r2SCAN predicts that tetragonal Hf3O8Zr in P-42m, no. 111 (uniaxial [001] strain of -2%) has a unit cell dimension a of 5.079 angstrom, a c of 5.105 angstrom, a volumetric mass density of 9.518 g/cm³, a mean nearest-neighbour (NN) spacing of 2.066 angstrom and a ⟨ε⊥⟩ of 0.228 %.
LDA gives wurtzite InSb (biaxially strained by +2% in the (0001) plane) a cell volume per atom of 34.6 Å³/atom. Experimentally, unstrained InSb (F-43m) has a volume of 34.12 Å³/atom (diffraction).
PBE predicts that Ni2Ge in P63/mmc (at 10 GPa) has a cell volume per atom of 11.4 Å³/atom.
PBEsol predicts that a 2D sheet of CdCl6Ti (both in-plane lattice constants changed by +1.6%) has a mean nearest-neighbour (NN) spacing of 2.381 angstrom, a thickness t measured between outermost atomic centres of 2.764 angstrom, a minimum first-shell coordination distance d_min of Cd of 2.614 angstrom and a largest Cd–ligand distance in the first coordination shell of 2.614 angstrom.
MACE-MPA-0 (machine-learned potential) gives orthorhombic Br5CsPbSn in Fmmm, no. 69 a wavenumber of the lowest-lying optical phonon at the Brillouin zone centre (negative if imaginary) of -51.02 1/cm.
PET-MAD-S 1.6 (machine-learned potential) gives orthorhombic HfN3NbTi in Imm2, no. 44 an enthalpy of formation of -1.69 eV atom⁻¹.
PBEsol gives trigonal AlGa3N6Sc2 in P3m1, no. 156 a hole eff. mass (directional harmonic avg.) of 0.685 mₑ.
PBEsol gives trigonal GaInO6Sc2 in P-3m1, no. 164 (biaxially strained by -2% in the (0001) plane) a wavenumber of the lowest-lying optical phonon at the Brillouin zone centre (negative if imaginary) of 70.24 1/cm and an average high-frequency dielectric constant of 4.679.
PBEsol predicts that Hg2SeTe in P3m1 has a cell volume per atom of 31.7 Å³/atom.
LDA predicts that Mg3Cd3SeTe5 in P3m1 (+3.6% biaxial strain in the (10-10) plane) has a calculated smallest valence-to-conduction band gap at the same k-point of 0.249 eV.
r2SCAN predicts that hexagonal CInScZr in P-6m2, no. 187 (biaxially strained by -2% in the (10-10) plane) has a cell volume per atom of 17.9 Å³/atom.
PBE0@PBE gives monoclinic Ge3Si5 in Cm, no. 8 (uniaxial [100] strain of -0.75%) a calculated electronic band gap of 1.61 eV.
r2SCAN gives monoclinic NbS8TaW2 in Pm, no. 6 an enthalpy of formation of -0.80 eV atom⁻¹.
PET-OMAD-S+D3(BJ) (machine-learned potential) gives willemite-II N4Si3 (biaxially strained by +3% in the (001) plane) a cell volume per atom of 9.7 Å³/atom. In experiments on unstrained N4Si3 (P63/m), the volume is 10.39 Å³/atom (150 K, diffraction).
PBEsol gives NdFeO3 in Pm-3m (at 20 GPa) (remark: not the ground state) a cell volume per atom of 9.8 Å³/atom. As measured, NdFeO3 (Pnma) at ambient pressure has a volume of 11.82 Å³/atom (293 K, diffraction).
r2SCAN+rVV10 gives monoclinic MoSnTe4 in P2/m, no. 10 a unit cell dimension a of 6.246 angstrom, a lattice constant b of 3.725 angstrom, a c of 7.508 angstrom, a volumetric mass density of 6.915 g/cm³, a mean nearest-neighbour (NN) spacing of 2.763 angstrom and an angle between the a and c axes of the conventional cell of 94.71 degrees.